Crystal	Space group	Case	measured	Theory	Remark	Result
Al3NO3	R-3m, no. 166	neutral V_N defect, 56-atom cell, from the pure elements	-	vdW-DF-cx	doubtful: it includes the strain energy of another functional's geometry	defect formation energy 6.57 eV
In4Te5S	Cm	-	-	PBEsol	-	compression modulus 22 GPa
α′-Ag3In	Pm-3m, no. 221	Cd_In defect, 1 in 8	-	LDA	-	density of electronic states g(E) within roughly 0.4 eV on either side of the Fermi level 0.298 states/eV per atom
lutetium nickel borocarbide (LuNi2B2C)	I4/mmm, no. 139	(100) face, 7.0 Å film	-	PBE	-	surface energy 2.22 J/m^2
ordered In0.75Al0.25P	Pmm2, no. 25	neutral V_Al defect, 32-atom cell	In0.75Al0.25P (alloy, P63mc): band gap 2.05 eV (nanostructure, 300 K, cathodoluminescence)	HSE06	-	calculated widest DOS gap near the Fermi level EF 0.935 eV; calculated electronic gap between occupied and empty levels 0.292 eV; total spin magnetic moment of the cell 3 Bohr magnetons; maximum local spin moment 0.276 Bohr magnetons
ordered PtGe0.375Si0.625	Pm, no. 6	Sb_Ge defect (next to 2 Ge and 6 Pt), 1 in 6	-	r2SCAN	-	a 5.707 Å; length of lattice vector b 7.339 Å; cell length c 6.071 Å; doped-site bond distance d_avg, averaged over the 8 nearest neighbours 2.791 Å; volume change per atom 1.782 %
LaLuCO	R3m, no. 160	neutral V_La defect, 28-atom cell, from the pure elements	-	PBEsol	-	defect formation energy 4.94 eV
SnSi2O6	C2/c, no. 15	(001) face, 10.2 Å film	-	PBE	-	EA 5.85 eV
TiNbGe4	C2, no. 5	Sc_Ti defect, 1 in 5	-	PET-OMat-S (machine-learned potential)	-	substitutional energy -0.51 eV
WGeSi	I4mm, no. 107	(110) face, 11.6 Å film	-	PBE	-	surface energy 1.96 J/m^2
Lu3Pt2NiBi3	Imm2, no. 44	(010) face, 20.6 Å film	-	PBEsol	-	surface energy 1.21 J/m^2
ordered Mg0.25Cd0.25Zn0.5S	P3m1, no. 156	(11-20) face, 3.9 Å film	-	PBEsol	-	valence band maximum below the vacuum level 6.38 eV